- Be₄SiO₃N₂ (space group I-4m2): r2SCAN bulk modulus 230 GPa
- In2VTe4 (space group P-3m1): r²SCAN+rVV10 bulk modulus 29 GPa
- Na2AgCr2O8 (space group P21/c): r²SCAN+U bulk modulus 25 GPa
- Ni₄SeS₃ (space group P-6m2): r2SCAN bulk modulus 109 GPa
- ScFeCo (space group Imma): r2SCAN bulk modulus 129 GPa
- ScZrTa4C4 (space group R-3m): r2SCAN bulk modulus 235 GPa
- Th₄AuAs₃ (space group Pm-3m): r²SCAN+rVV10 bulk modulus 106 GPa
- PbGe₃TeSe₃ (space group Pm-3m): r²SCAN+rVV10 bulk modulus 58 GPa
- Ta₂MnCo₅B₂ (space group P4/mbm): r2SCAN bulk modulus 252 GPa
- B₂O₃ (space group Cc): r2SCAN bulk modulus 195 GPa [measured: B2O3 (amorphous): bulk modulus 12.83 GPa (adiabatic, from measured elastic constants, Brillouin scattering)]
- alluaudite-type Na₂MnFe₂(PO₄)₃: r²SCAN+U bulk modulus 114 GPa
- AgZn2InSe4 (space group Pc): r²SCAN+rVV10 bulk modulus 61 GPa
- Sc₂Pd₃PtGa₂ (space group Pmc2₁): r2SCAN bulk modulus 141 GPa
- Mn₃MoN₄ (space group P-43m): r2SCAN bulk modulus 129 GPa
- V₃Ni₂₀B₆ (space group Fm-3m): r2SCAN bulk modulus 257 GPa
- NiO (space group P63/mmc): r2SCAN bulk modulus 217 GPa [measured: NiO (low-pressure distorted rock salt, Fm-3m): bulk modulus 192 GPa (powder, 295 K, synchrotron XRD in diamond anvil cell)]
- HfV₄O₆ (space group P-31m): r²SCAN+U bulk modulus 174 GPa
- ZrTiMoMn₃ (space group P6₃mc): r2SCAN bulk modulus 112 GPa
- CaGdTiNbO₆ (space group Cc): r2SCAN bulk modulus 186 GPa
- Cu2CrO5 (space group C2/c): r²SCAN+U bulk modulus 100 GPa
- Sc3ZrO (space group Cm): r2SCAN bulk modulus 90 GPa
- Mg₃Te₂Se (space group Cc): r²SCAN+rVV10 bulk modulus 42 GPa
- ZnMn₂WO₆ (space group R3): r²SCAN+U+rVV10 bulk modulus 141 GPa
- CoPdGe (space group Cmcm): PBEsol bulk modulus 184 GPa